Q: What does DFT (LDA) give for cubic perovskite rubidium lead triiodide?
A: The bulk modulus B is 21 GPa.

Q: What does DFT (LDA) give for trigonal V₂ZrSSe₅ (space group P3m1, No. 156)?
A: The magnetic moment is 0.15 μB/atom.

Task: estimate the TASK result for SnSi5 (space group P3m1).
Answer: m_h* (harmonic average over directions) 0.188 m0

Task: estimate the MACE-MPA-0 (machine-learned potential) result for In3GaAl2Sb6 (space group P-4m2) (+2% biaxial strain in the (001) plane) (remark: without LO-TO splitting).
Answer: highest Γ-point phonon frequency 274 cm^-1

Q: What does DFT-PBE give for LuTaO4 (space group P-4m2) (remark: doubtful)?
A: The volume is 11.5 Å3/atom.
Experimentally, LuTaO4 (P2/c) has a volume of 11.92 Å³/atom (diffraction).

Q: What does DFT-HSE06 give for monoclinic MnMg₃O₄ (space group C2/m, No. 12) (under uniaxial strain of +1.5% in the [001] direction)?
A: The maximum local spin moment is 4.225 μB.

Task: estimate the DFT-PBE result for monoclinic FeTeS (space group P2₁/c, No. 14) (under uniaxial strain of -1% in the [010] direction).
Answer: volume 17.2 Å3/atom

Task: estimate the DFT-PBEsol result for monoclinic Ga₃PAs₂ (space group Cc, No. 9) (+0.75% isotropic strain within the (010) plane).
Answer: volume 22.0 Å3/atom

Task: estimate the PET-MAD-S 1.6 (machine-learned potential) result for trigonal AlGaInSb₃ (space group P3m1, No. 156).
Answer: G_H 24.33 GPa, VRH-averaged elastic modulus E 62.15 GPa, C11 83.03 GPa, C12 29.91 GPa, C13 25.00 GPa and C33 92.11 GPa

Q: What does DFT-PBEsol give for cubic Cd₃Na₂Te₄ (space group P4̄3m, No. 215)?
A: The C44 is 8.31 GPa.

Task: estimate the PET-OMAD-S (machine-learned potential) result for SnGeSeTe (space group P4/mmm).
Answer: bulk modulus B 55 GPa

Task: estimate the DFT-PBE result for R-niobium(V) oxide (+2% isotropic strain within the (001) plane) (remark: doubtful: the pseudopotential, basis or grid may have caused an error).
Answer: unit cell dimension a 13.16 angstrom, cell length b 3.911 angstrom, length of lattice vector c 3.989 angstrom, ρ 4.299 g cm⁻³, mean nearest-neighbor separation 1.867 angstrom and minimum first-shell distance around Nb 1.767 angstrom
As measured, unstrained Nb2O5 (phase not stated) has a density of 4.47 g/cm³ (given as specific gravity).

Q: What does DFT (LDA) give for brucite MgH₂O₂?
A: The theoretical electronic band gap is 4.66 eV.

Task: estimate the GFN1-xTB (tight binding) result for trigonal Ga₂PAs (space group P3m1, No. 156).
Answer: volume 23.2 Å3/atom

Q: What does DFT-HSE06 give for Cs2ReCl6 (space group Fm-3m)?
A: The maximum local spin moment is 2.626 μB.

Q: What does GW (G0W0@PBEsol) give for tetragonal Al₄P₃As (space group P4̄m2, No. 115) (+0.75% isotropic strain within the (001) plane)?
A: The theoretical E_g^dir is 2.095 eV.

Task: estimate the rev-vdW-DF2 result for Ga3AlN3Sb (space group P3m1).
Answer: formation energy from the elements -0.58 eV/atom

Task: estimate the PET-OMat-S (machine-learned potential) result for cubic Au₃Fe (space group Pm3̄m, No. 221) (remark: not the ground state).
Answer: formation energy from the elements 0.16 eV/atom

Q: What does DFT-r2SCAN give for monoclinic W₂Nb₂As₃P₅ (space group Cm, No. 8) (under uniaxial strain of +1% in the [010] direction)?
A: The unit cell dimension a is 8.863 angstrom, the cell length b is 3.312 angstrom, the length of lattice vector c is 13.42 angstrom, the ρ is 7.915 g cm⁻³, the mean nearest-neighbor separation is 2.482 angstrom and the minimum first-shell distance around W is 2.495 angstrom.

Q: What does DFT-PBEsol give for rhombohedral Al₆GaN₇ (space group R3m, No. 160) ((0001) plane strained biaxially by +1%, remaining dimensions unchanged)?
A: The m_h* (harmonic average over directions) is 0.731 m0, the elastic strain energy is 3.232 meV atom⁻¹ and the half-trace of the in-plane stress tensor (compression negative) is 4.956 GPa.

Task: estimate the DFT-r2SCAN result for KAgGeF6 (space group F-43m).
Answer: formation energy from the elements -2.49 eV/atom

Q: What does DFT-PBEsol give for orthorhombic Ti₂NbHfO₈ (space group Cmm2, No. 35)?
A: The maximum local spin moment is 0.281 μB.

Task: estimate the DFT-PBEsol result for Cs2Zn3GeAs4 (space group C222).
Answer: formation energy from the elements -0.32 eV/atom

Q: What does DFT-PBEsol give for Pb2ZrTiO6 (space group Pmm2)?
A: The formation energy from the elements is -2.48 eV/atom.

Task: estimate the DFT-r2SCAN result for tetragonal Ba₆SiGeO₁₀ (space group I4̄2m, No. 121) ((110) plane strained biaxially by +1%, remaining dimensions unchanged).
Answer: elastic strain energy 1.558 meV atom⁻¹ and half-trace of the in-plane stress tensor (compression negative) 1.839 GPa

Q: What does MACE-MPA-0 (machine-learned potential) give for BaZrS3 (space group P3m1) (remark: without LO-TO splitting)?
A: The highest Γ-point phonon frequency is 370 cm^-1.

Q: What does PBE+D3(BJ) give for cinnabar-type cadmium telluride (space group P3₁21, No. 152) (+1.5% isotropic strain within the (0001) plane)?
A: The elastic strain energy is 1.691 meV atom⁻¹ and the half-trace of the in-plane stress tensor (compression negative) is 0.609 GPa.

Q: What does DFT-PBEsol give for tetragonal Sn₂Co₃Mn₃ (space group P4̄m2, No. 115) (-2.4% isotropic strain within the (001) plane)?
A: The density of electronic states g(E) within roughly 0.2 eV on either side of the Fermi level is 1.163 states/eV per atom, the spin polarisation in the vicinity of the Fermi level is -38.68 %, the maximum local spin moment is 2.943 μB, the elastic strain energy is 10.47 meV atom⁻¹ and the half-trace of the in-plane stress tensor (compression negative) is -5.130 GPa.

Q: What does PET-OMAD-S (machine-learned potential) give for tetragonal PbSnSeTe (space group P4/mmm, No. 123) (under uniaxial strain of +3% in the [001] direction)?
A: The volume is 30.8 Å3/atom.

Q: What does DFT-PBE give for zinc-blende aluminium phosphide (space group F4̄3m, No. 216)?
A: The volume is 20.9 Å3/atom.

Task: estimate the GW (G0W0@PBEsol) result for hexagonal potassium bromide (space group P6₃/mmc, No. 194).
Answer: theoretical E_g^dir 6.968 eV
In experiments on KBr (Fm-3m), the band gap is 7.4 eV.

Task: estimate the DFT-PBE result for La2CdGe (space group Amm2).
Answer: ρ 6.494 g cm⁻³, mean nearest-neighbor separation 3.035 angstrom, unit cell dimension a 4.427 angstrom, cell length b 4.551 angstrom, length of lattice vector c 11.75 angstrom and average nearest-neighbor distance at the 9-coordinate Ge site 3.211 angstrom